First-principles data

ordered Mg<sub>0.75</sub>Cd<sub>0.25</sub>O [Cm]
functional: DFT-LDA
E<sub>form</sub>: -2.64 eV/atom

BiSbSe<sub>3</sub> [R3m]
functional: DFT-LDA
E<sub>form</sub>: 0.03 eV/atom

Ge<sub>2</sub>Ga<sub>2</sub>Te<sub>5</sub> [P-3m1]
functional: PET-OMat-S (machine-learned potential)
remark: doubtful: it includes the strain energy of another functional's geometry
E<sub>form</sub>: -0.13 eV/atom

Pb<sub>3</sub>Ge<sub>8</sub>C [Pm]
functional: PET-OMat-S (machine-learned potential)
E<sub>form</sub>: 0.33 eV/atom

half-Heusler PtHfGe
functional: PET-MAD-S 1.6+D3(BJ) (machine-learned potential)
E<sub>form</sub>: -1.06 eV/atom

Al<sub>7</sub>Cu<sub>4</sub>Ir [Pmmm]
functional: DFT (PBE)
E<sub>form</sub>: -0.19 eV/atom

FeCrO<sub>3</sub> [R3c]
functional: DFT (PBE)
E<sub>form</sub>: -1.63 eV/atom

tantalum diboride [P6<sub>3</sub>/mmc]
functional: DFT (PBE)
E<sub>form</sub>: -0.67 eV/atom
observed: TaB2 (hexagonal, P6/mmm): formation enthalpy = -209.3 kJ/mol

indium(III) fluoride [R-3c], started as R-3c
functional: LAK
remark: doubtful: it includes the strain energy of another functional's geometry
E<sub>form</sub>: -2.98 eV/atom
observed: formation enthalpy = -1189.9 kJ/mol (298 K)

BaSrTi2O6 [R3m]
functional: r2SCAN meta-GGA
E<sub>form</sub>: -3.43 eV/atom

SnCdLi<sub>2</sub>Si<sub>2</sub> [R3m]
functional: DFT-LDA
remark: doubtful: it includes the strain energy of another functional's geometry
E<sub>form</sub>: -0.12 eV/atom

L12 Cu3Au [Pm-3m]
functional: DFT (PBEsol)
E<sub>form</sub>: -0.05 eV/atom
observed: formation enthalpy = -0.07372 eV/atom (quoted from Orr)